According to GGA-PBEsol, monoclinic MgZn2Sb3 (P21/c) (temperature: 300) has a lattice thermal conductivity along c at 300 K by the Boltzmann equation in PBEsol of 0.82 W/(m K). At the AMSET without the carriers' screening of phonons (r2SCAN's bands fitted to HSE06's, with spin-orbit coupling) level, monoclinic Ag2CdSiTe3S (Cm) shows a mobility of holes at 300 K by AMSET of 59 cm²/(V s), a peak power factor with holes at 300 K by AMSET of 7.4 μW/(cm K²), a Seebeck coefficient with 10¹⁹ holes per cm³ at 300 K by AMSET of 279 μV/K, a peak figure of merit with holes at 300 K for an assumed lattice of 0.19, a mobility of holes at 300 K by AMSET along the second-best axis of 35 cm²/(V s) and a rate at which polar phonons scatter holes in the pure crystal at 300 K of 52.9 per ps. At the r2SCAN+U level, monoclinic TiV2O7 (C2/c) shows a magnetic moment of 0.00 μB per atom. According to r2SCAN+rVV10, the (211) surface of Rb16PdGe7Cl46 (I4/mmm) has a surface energy of 0.29 J/m². According to r²SCAN, monoclinic ordered TlAgTe0.5S0.5 (P21/m) has a calculated band gap of 0.89 eV. According to r²SCAN, hexagonal SrPd3Ag2 (P6/mmm) has a ratio of the second-greatest to the greatest of the three principal plasma energies of 0.85, a share of sunlight that a flat surface absorbs of 42 %, a transmittance of daylight through a film 10 nm thick of 28 %, a plasmonic quality −ε1/ε2 at 350 nm of 0.34, a reflectance at 350 nm of 47 % and a contrast of the reflectance between polarisations at 350 nm of 11 points. According to Meep, on r2SCAN+rVV10 with the gap of HSE06, monoclinic Li2ScZrSb8O15N (C2) has a wire-grid extinction ratio at 193 nm of 43.0 dB. According to PBEsol with the coupling to phonons, SnSbSe3 (R3m) has a Sommerfeld coefficient γ of 13.76 mJ/(mol K²). According to r²SCAN, rhombohedral CeCmO4 (R-3m) has a bulk modulus of 180 GPa. At the phonons at Γ and the response to a field (r2SCAN+U) level, tetragonal AgCuO2 (I41/a) (temperature: 600, bands: hse06, carriers: holes, doping: 19) shows a static permittivity, as AMSET was given it of 29.5 and a polar phonon's effective energy of 26 meV. According to r²SCAN, the (112) surface plane of tetragonal ThPtSi3 (I4mm) has a surface energy of 1.10 J/m². According to HSE, GeSi2N4 (Cc) has a lattice thermal conductivity in its best direction at 300 K by the Boltzmann equation in HSE06 of 94.72 W/(m K). According to r²SCAN, the (110) surface plane of orthorhombic Ca2OBr2 (Ibam) has a surface energy of 0.34 J/m². According to r²SCAN, cubic MgPtSn (F-43m) has a volume of 20.8 Å³ per atom. At the r²SCAN level, Ta3Cu (Pm-3n) shows a formation energy of 0.11 eV per atom. At the r²SCAN level, orthorhombic Ir4BeSi2 (Pnma) shows a bulk modulus of 273 GPa. According to r2SCAN+rVV10, trigonal LiLa3Y3Al3Te2Se12 (P3) has a density of 5.32 g/cm³, an energy above competing phases of 47 meV/atom and a cohesive energy of 4.91 eV/atom. According to r²SCAN, Li3CuS8 (R-3) has a formation energy of -0.49 eV per atom. At the r²SCAN level, the (017) surface of Ba3Pt4As4 (Immm) shows a work function of 3.47 eV. According to r²SCAN, orthorhombic TaNi2TeSe (Pnma) has a phonon-limited resistivity at 300 K of 73.2 μΩ cm. According to r2SCAN+rVV10, monoclinic Zr2TiS3Cl3 (P21/m) (remark: the magnetic order is undecided) has a magnetic moment of 0.00 μB per atom. At the r2SCAN, harmonic level, cubic zirconium vanadate (Pa-3) shows a lowest optical phonon at Γ (negative if imaginary) by r2SCAN of 50 cm⁻¹, a highest phonon at Γ without the LO shift by r2SCAN of 1046 cm⁻¹, a lowest phonon among the waves that double the cell (negative if imaginary) by r2SCAN of 10 cm⁻¹, a most imaginary phonon (negative, or 0 if there is none) by r2SCAN of 0 cm⁻¹, a top of the phonon spectrum by r2SCAN of 1047 cm⁻¹ and a mean phonon frequency by r2SCAN of 388 cm⁻¹. As measured, it has a highest zone-centre phonon of 1023 cm⁻¹ (powder, 295 K, Raman). At the r²SCAN level, the (010) surface plane of triclinic Rb5Ge2H4 (P-1) shows a work function of 1.92 eV. According to HSE06 with spin-orbit coupling where it matters, averaged at 300 K, over all directions, tetragonal BeIn2GeN4 (I-4) has a mean hole mass in HSE06 of 0.84 mₑ.